CsSnBr3 (Cmcm) by r2SCAN+rVV10 => theoretical Kane energy at the minimum direct band gap 4.03 eV
Cs2ZrF6 (P-3m1) by r2SCAN+rVV10 => average volume per atom 19 Å³ per atom; vs expt.: volume 19.81 Å³/atom (diffraction)
Ca2AgGa (Fm-3m) by DFT-PBE => calculated density 4.23 g/cc, energy above the lowest-energy combination of other phases 35 meV atom⁻¹, cohesive energy 2.61 eV/atom, total density of states (TDOS) at EF 0.65 per eV per atom
CaPd2P2 (I4/mmm) by linear response in PBEsol => dimensionless e-ph coupling constant 0.42; vs expt.: electron–phonon coupling constant 0.46 (single crystal, by McMillan's formula)
YTa3S6 (R32) by DFT-HSE06 => theoretical smallest direct band-gap energy Eg,dir 1.51 eV
ScF3 (Pnma) by DFT-r2SCAN => shear modulus G 56 GPa
Na2CuAs (Cmcm) by r2SCAN+rVV10 => E_form -0.4 eV/atom
Zr2SnO5 (P2_1/c) by DFT-r2SCAN => magnetization M 0.0 μ_B/atom
NaAuTe (Cmcm) by DFT-r2SCAN (remark: without LO-TO splitting) => highest Γ-point phonon frequency 186 cm^-1
YRhP (P6_3/mmc) by DFT-PBE => E_form -1.3 eV/atom
Na3VTe4 (I-43m) by r2SCAN+rVV10 => E_form -0.7 eV/atom
LaPdSn (P6_3mc) by DFT-r2SCAN => calculated density 7.81 g/cc, energy above the lowest-energy combination of other phases 67 meV atom⁻¹, cohesive energy 4.68 eV/atom, total density of states (TDOS) at EF 1.02 per eV per atom
Y2RhIn8 (P4/mmm) by DFT-r2SCAN => average volume per atom 23 Å³ per atom
ZrSn2S6 (C2/m) by DFT-r2SCAN => calculated density 3.93 g/cc, energy above the lowest-energy combination of other phases 43 meV atom⁻¹, cohesive energy 4.21 eV/atom
BaAg (Cmcm) by DFT-PBE => magnetization M 0.0 μ_B/atom
NaCu2Si2 (I4/mmm) by DFT-r2SCAN => average volume per atom 16 Å³ per atom